Simulation summary

Formula, Symmetry, System, Method, Remark, Result, experiment
K4Ag3AuZr2S8, C2, uniaxial [001] strain of -0.8%, GGA-PBEsol, -, lattice constant a 11.82 Å; cell parameter along the b axis 11.89 Å; lattice constant c 7.062 Å; mass density 4.087 g/cc; mean distance to the closest neighbouring atom 2.656 Å; shortest S–neighbor distance in the first coordination shell 2.416 Å, -
VPtS3Se, P3m1, no spin, LDA, -, average DOS within approximately ±0.4 eV of the Fermi level 0.482 states/eV per atom, -
Cd6S2SeTe3, Cm, "+2% biaxial strain in the (001) plane, other dimensions held", HSE, -, theoretical band-gap energy 1.20 eV, -
CsCl-type YAs, Pm-3m, -, GGA-PBEsol, -, average volume per atom 22.0 Å^3/atom, YAs (Fm-3m): volume = 24.21 Å³/atom (diffraction)
C2HgN2Te2, Cmce, -, LDA, -, average DOS within approximately ±0.4 eV of the Fermi level 0.355 states/eV per atom, -
ZnAl2HfN4, Pm, -, GGA-PBEsol, -, lowest optical phonon frequency at Γ (imaginary shown as negative) 114.7 cm^-1, -
NbRh, Cmmm, -, PET-MAD-S 1.6 (machine-learned potential), -, formation enthalpy -0.41 eV per atom, -
RuNi2AgCu4, R-3m, -, SevenNet-0 (machine-learned potential), -, lowest optical phonon frequency at Γ (imaginary shown as negative) 61.01 cm^-1, -
In2AgAu3Sn3, P3m1, -, SevenNet-l3i5 (machine-learned potential), -, formation enthalpy -0.17 eV per atom, -
AlB2-type NbB2, P6/mmm, -, CHGNet 0.3.0 (machine-learned potential), -, C44 70.30 GPa; ν_H 0.417; longitudinal acoustic velocity (polycrystalline average) 7.273 km s⁻¹; aggregate shear-wave velocity V_S 2.739 km s⁻¹; Debye temperature Θ_D from the average sound velocity 438.1 K, "Debye temperature = 617 K (calorimetric, low-temperature heat capacity)"
LaAg3Al2, P6/mmm, -, r²SCAN, -, theoretical band-gap energy 0.00 eV, -
TiF3, Pm-3m, -, SOGGA, -, C12 26.03 GPa; C44 20.15 GPa; largest on-site spin moment 0.914 μ_B; ν_H 0.316; longitudinal acoustic velocity (polycrystalline average) 7.724 km s⁻¹; aggregate shear-wave velocity V_S 4.008 km s⁻¹, -
LaCrSi, P4/nmm, -, r²SCAN, -, average DOS within approximately ±0.2 eV of the Fermi level 0.409 states/eV per atom; spin polarization near E_F -10.07 %; largest on-site spin moment 2.785 μ_B, -
Mn2Rh3Ge, P63/mmc, lattice fixed to that of Mn2Co3Ge, HSE12s, -, theoretical band-gap energy 0.00 eV, -
InGa3SbAs3, P3m1, -, PET-OMat-S (machine-learned potential), -, isotropic shear modulus μ (Hill approximation) 28.25 GPa; VRH Young's modulus 71.46 GPa; C11 91.11 GPa; C12 34.95 GPa; C13 23.33 GPa; C33 110.7 GPa, -
K2LiCrH6, P-3m1, -, MS2, -, average volume per atom 13.9 Å^3/atom, -
AlBN2, R3m, -, GW (G0W0@HSE06), -, theoretical band-gap energy 5.18 eV, -
C5H5ClIN, P21/m, -2.25% uniaxial strain along [001], BLYP+D3(BJ), -, theoretical band-gap energy 1.83 eV, -
FeCoPd6, P4/mmm, at 5 gigapascals, HSE, -, average DOS within approximately ±0.2 eV of the Fermi level 0.463 states/eV per atom; spin polarization near E_F -57.65 %; largest on-site spin moment 3.751 μ_B, -
ZnN, F-43m, -, HSE, -, average DOS within approximately ±0.2 eV of the Fermi level 0.622 states/eV per atom; mean Fermi speed 6.256 10⁵ m/s, -
Sn2Ge3Se5, Immm, biaxially strained by +3% in the (001) plane, PET-MAD-S 1.6 (machine-learned potential), -, strain energy per atom 13.21 meV/atom; average in-plane stress (tensile positive) 2.849 GPa, -
Hf2ZrN2, R3m, at 10 gigapascals, r²SCAN, -, average DOS within approximately ±0.2 eV of the Fermi level 0.305 states/eV per atom, -
Ti3Pd5, P4/mmm, -1.2% uniaxial strain along [100], GGA-PBEsol, -, average volume per atom 15.0 Å^3/atom, -
TaNiCo4, F-43m, -, GGA-PBEsol, -, spin polarization near E_F -66.24 %; largest on-site spin moment 0.968 μ_B, -
TaW4Cr4, I4/mmm, at 9 gigapascals, r²SCAN, -, lattice constant a 9.059 Å; lattice constant c 3.024 Å; mass density 15.04 g/cc; mean distance to the closest neighbouring atom 2.573 Å; shortest Cr–neighbor distance in the first coordination shell 2.542 Å; d_max from Cr to its first coordination shell 3.084 Å, -
BaMg2, C2/c, -, BEEF-vdW, -, average volume per atom 35.8 Å^3/atom, BaMg2 (P63/mmc): volume = 34.16 Å³/atom (diffraction)
Sr4As2ClBr, P-1, at 6 GPa, r²SCAN, -, conduction-band effective mass 0.30 m_0, -
MnScSb2, P-3m1, -, PET-OMat-S (machine-learned potential), -, compression modulus 60 GPa, -
HfSnPt2S8, P2/m, -, rSCAN, doubtful, orientationally averaged effective hole mass (harmonic average) 0.909 m_0, -
Mo4Ru6CoNi, Cm, uniaxial [001] strain of -0.75%, r²SCAN, -, lattice constant a 26.15 Å; cell parameter along the b axis 2.731 Å; lattice constant c 4.675 Å; mass density 11.20 g/cc; mean distance to the closest neighbouring atom 2.615 Å; shortest Ru–neighbor distance in the first coordination shell 2.533 Å, -
Zr3Bi2Ga, Cmcm, -, PET-OMAD-S (machine-learned potential), -, formation enthalpy -0.40 eV per atom, -
Ag2Co2TeO6, C2/m, -, LDA+U, -, magnetization M 0.55 Bohr magnetons per atom, -